Simulation summary

alpha-cristobalite GeO2 (P41212) by PBEsol -> calculated lowest direct band-gap energy E_dir 3.212 eV; vs experiment: GeO2 (rutile, P42/mnm): band gap 4.68 eV
(0001)-oriented β-trisilicon tetranitride surface, t_film = 7.3 Å by HSE06 -> calculated lowest direct band-gap energy E_dir 3.177 eV; vs experiment: bulk Si3N4 (cubic spinel, Fd-3m): band gap 4.8 eV (powder, soft X-ray absorption and emission spectroscopy)
CdZrN2 (R-3m) by HSE06@PBE -> calculated lowest direct band-gap energy E_dir 3.535 eV
(11-20)-oriented SiGe surface (#156), 3.9 Å film with H-terminated surfaces by HSE06 -> calculated lowest direct band-gap energy E_dir 2.883 eV
InGaSb2, film with its surfaces parallel to the (11-20) planes, roughly 9 Å in thickness, outermost Sb sites occupied by As by HSE06@PBE -> calculated lowest direct band-gap energy E_dir 1.574 eV
MoSeTe (#186), two-dimensional structure, 1L by LDA -> calculated lowest direct band-gap energy E_dir 1.401 eV
(11-20)-oriented Mg2SSe surface (#156), t_film = 10.4 Å by r²SCAN+D3(BJ) -> calculated lowest direct band-gap energy E_dir 3.645 eV
Pt4Tl2Bi3I3 (#8), two-dimensional structure, 2-layer by HSE06 -> calculated lowest direct band-gap energy E_dir 1.248 eV
(0001)-oriented layered hexagonal aluminium nitride surface, t_film = 12.6 Å by HSE06@PBE -> calculated lowest direct band-gap energy E_dir 4.492 eV; vs experiment: AlN (F-43m): smallest direct gap 5.93 eV (film, spectroscopic ellipsometry)
(010)-oriented MgSn2O3 surface (#11), t_film = 4.0 Å by PBE -> calculated lowest direct band-gap energy E_dir 2.430 eV
Ge2SSe (#11) by rev-vdW-DF2 -> calculated lowest direct band-gap energy E_dir 1.074 eV; vs experiment: Ge2SSe (alloy, Pnma): smallest direct gap 1.38 eV (polarised absorption and photoreflectance)
(001)-oriented rubidium fluoride surface (#225), t_film = 16.4 Å by HSE06@PBE -> calculated lowest direct band-gap energy E_dir 6.930 eV; vs experiment: bulk RbF (Fm-3m): band gap 10.3 eV